Calculated properties

[DFT-PBE] As2 Eu1 In2 in P63/mmc: cell parameter a = 4.282 Å, lattice parameter c = 17.959 Å [experiment: a = 4.205, c = 17.887 Å (hexagonal)]
[BLYP] calciotantite (CaTa4O11): cell parameter a = 6.338 Å, lattice parameter c = 12.434 Å [experiment: a = 6.213, c = 12.265 Å (diffraction)]
[DFT-PBE] YIG garnet: cell parameter a = 12.416 Å [experiment: a = 12.376 Å]
[BLYP] Ag7 P3 Pb1 S12 in P21/c (remark: it relaxed far from the starting structure): cell parameter a = 11.294 Å, lattice constant b = 10.565 Å, lattice parameter c = 22.968 Å, lattice parameter β = 120.37 °
[HSE06+D3] paraelectric antimony sulfoiodide: cell parameter a = 8.324 Å, lattice constant b = 4.022 Å, lattice parameter c = 9.958 Å [experiment: a = 8.52, b = 4.1, c = 10.13 Å (diffraction, on the paper's own axes)]
[r2SCAN-L] zincblende mercury telluride: cell parameter a = 6.624 Å [experiment: a = 6.46 Å (sphalerite, 298 K)]
[DFT-HSE06] potassium trihydrogen selenite in Pbcn: cell parameter a = 16.452 Å, lattice constant b = 6.468 Å, lattice parameter c = 6.480 Å
[HSEsol] L12 LaPd3 in Pm-3m: cell parameter a = 4.150 Å [experiment: a = 4.234 Å (diffraction)]
[DFT-PBEsol] Fe2 Ge3 in P-4c2: cell parameter a = 5.467 Å, lattice parameter c = 8.848 Å [experiment: a = 5.599, c = 8.953 Å (single crystal, 298 K, single-crystal X-ray diffraction)]
[BEEF-vdW] Bi7 F11 O5 in C2 (remark: it relaxed far from the starting structure): cell parameter a = 13.758 Å, lattice constant b = 5.725 Å, lattice parameter c = 9.401 Å, lattice parameter β = 96.14 ° [experiment: a = 13.524, b = 5.529, c = 9.189 Å (293 K, powder X-ray diffraction, on the paper's own axes)]
[BLYP] beta-K3AlF6 in I4/m: cell parameter a = 13.663 Å, lattice parameter c = 8.811 Å
[DFT (LDA)] spinel CdCr2O4 in Fd-3m: cell parameter a = 8.455 Å [experiment: a = 8.59 Å (spinel)]
[revPBE+D3] Ca3Cr2Si3O12 in Ia-3d: cell parameter a = 12.025 Å [experiment: a = 12.02 Å (garnet)]
[DFT-PBE] alpha-germanium monosulfide: cell parameter a = 10.783 Å, lattice constant b = 3.665 Å, lattice parameter c = 4.460 Å [experiment: a = 10.47, b = 3.64, c = 4.3 Å (295 K, on the paper's own axes)]
[rev-vdW-DF2] GdFeO3 in Pnma: cell parameter a = 5.652 Å, lattice constant b = 7.629 Å, lattice parameter c = 5.315 Å [experiment: a = 5.608, b = 7.668, c = 5.349 Å (powder XRD, on the paper's own axes)]
[DFT-PBE] spinel ZnCr2Se4: cell parameter a = 10.588 Å [experiment: a = 10.443 Å (cubic)]